First-principles data

* In₂GeSiO₇ (Cm, monoclinic), neutral native In interstitial, 33-atom cell: DFT (PBE) theoretical largest energy gap near the Fermi level 1.264 eV, theoretical E_LUMO − E_HOMO 0.000 eV
* MgZn₄O₅ (Cm, monoclinic): PBE0@PBE theoretical largest energy gap near the Fermi level 3.528 eV, theoretical E_LUMO − E_HOMO 3.528 eV [experimental value: Zn0.8Mg0.2O (alloy, wurtzite, P63mc): optical gap 3.75 eV (film, 300 K, nominal composition, Mg fraction 0.1725 by EDX, Tauc plot of absorption)]
* ScSi₂NbO₈ (I4̄m2, tetragonal), neutral Nb antisite on the Si site (site 2 of 2), 36-atom cell: HSE06 hybrid DFT theoretical largest energy gap near the Fermi level 3.974 eV, theoretical E_LUMO − E_HOMO 0.000 eV, total magnetic moment per cell 0.998 μ_B, highest spin moment of any atom 0.312 μ_B
* GaAl7N6P2 (P1), neutral Al interstitial, 32-atom cell: DFT (PBEsol) theoretical largest energy gap near the Fermi level 0.301 eV, theoretical E_LUMO − E_HOMO 0.000 eV
* MgZn₂O₃ (P2₁, monoclinic), neutral vacant O site (next to 4 Zn), 24-atom cell: HSE06@PBE theoretical largest energy gap near the Fermi level 2.525 eV, theoretical E_LUMO − E_HOMO 2.525 eV [experimental value: MgZn2O3 (alloy, P63mc): band gap 3.99 eV (film, optical transmission)]
* Th₂SiGeO₈ (I4̄m2, tetragonal), Al substituting for Ge, 1 in 4: DFT (PBEsol) theoretical largest energy gap near the Fermi level 4.399 eV, theoretical E_LUMO − E_HOMO 0.000 eV
* α-PbO2-type GeO₂ (Pbcn, orthorhombic): HSE06 hybrid DFT theoretical largest energy gap near the Fermi level 3.679 eV, theoretical E_LUMO − E_HOMO 3.679 eV [experimental value: GeO2 (amorphous): optical gap 5.6 eV (absorption edge, fused glass)]
* In2PAs (P-4m2), neutral P vacancy, 32-atom cell: DFT-LDA theoretical largest energy gap near the Fermi level 0.405 eV, theoretical E_LUMO − E_HOMO 0.000 eV
* GaAl₃N₂P₂ (Pm, monoclinic), Se substituting for P (next to 2 Al and 2 Ga), 1 in 8: DFT-LDA theoretical largest energy gap near the Fermi level 0.537 eV, theoretical E_LUMO − E_HOMO 0.000 eV
* P-AuBr, Pt substituting for Au, 12.5% Pt: rev-vdW-DF2 theoretical largest energy gap near the Fermi level 0.751 eV, theoretical E_LUMO − E_HOMO 0.000 eV
* wolframite InTaO₄ (P2/c, monoclinic), neutral vacant O site (next to 1 Ta), 24-atom cell: DFT (PBE) theoretical largest energy gap near the Fermi level 1.958 eV, theoretical E_LUMO − E_HOMO 1.958 eV
* TlAlF₄ (P4/mmm, tetragonal): DFT (PBE) theoretical largest energy gap near the Fermi level 4.202 eV, theoretical E_LUMO − E_HOMO 4.202 eV